According to PBE, In2AlGaO6 [R3] has a volume of 11.1 Å³ per atom.
At the PET-OMat-S (machine-learned potential) level, ScCoTe [No. 216] shows a volume of 18.5 Å³ per atom.
At the PBE level, InGaPSb [No. 160] shows a volume of 28.4 Å³ per atom.
According to PBEsol, MgCdS2 [P4/mmm] has a volume of 18.7 Å³ per atom.
At the PBE+D3(BJ) level, Sc4COCl4 [No. 10] shows a volume of 17.3 Å³ per atom.
According to PBEsol, GdFe3 [No. 166] has a volume of 14.2 Å³ per atom. As measured, it has a volume of 15.70 Å³/atom (diffraction).
At the PET-OMat-S (machine-learned potential) level, SrCaCrReO6 [No. 216] shows a volume of 12.2 Å³ per atom.
At the r2SCAN level, ferroelectric LiNbO3 shows a volume of 10.6 Å³ per atom. Experiment gives LiNbO3 (R3c) a volume of 10.63 Å³/atom (293 K, diffraction).
According to PBE, AlInO3 [No. 161] has a volume of 10.5 Å³ per atom.
According to r2SCAN, Ac4O4BrCl3 [No. 107] has a volume of 22.1 Å³ per atom.
At the PBE level, La4Mn2FeCoSn4 [No. 121] shows a volume of 25.3 Å³ per atom.
At the PBE+D3(BJ) level, Al6P4SbAs [No. 8] shows a volume of 22.1 Å³ per atom.